Simulation summary

ZrTiAs (space group I4/mmm), under 10 GPa pressure by DFT-r2SCAN => cell volume per atom 16.6 Å3/atom
AuIn2 (space group I4/mcm) by DFT-PBEsol => cell volume per atom 21.7 Å3/atom; vs experimental value: AuIn2 (Fm-3m): volume 22.91 Å³/atom (diffraction)
Na2MgZnAs2 (space group P-4m2) by DFT-PBEsol => cell volume per atom 21.5 Å3/atom
B1 SrO, (110) biaxial strain, ε = -1.2% by DFT-r2SCAN => cell volume per atom 17.0 Å3/atom; vs experimental value: unstrained SrO (Fm-3m): volume 14.99 Å³/atom (diffraction)
BaGa (space group C2/m) by PET-OMAD-S (machine-learned potential) => cell volume per atom 38.8 Å3/atom
RhCu2Ga (space group P4/mmm) by DFT-r2SCAN => cell volume per atom 12.6 Å3/atom
SrHfO3 (space group Cmcm), (001) biaxial strain, ε = -1.5% by DFT-r2SCAN => cell volume per atom 13.2 Å3/atom
HfIr2Si2 (space group I4/mmm) by DFT-r2SCAN => cell volume per atom 15.3 Å3/atom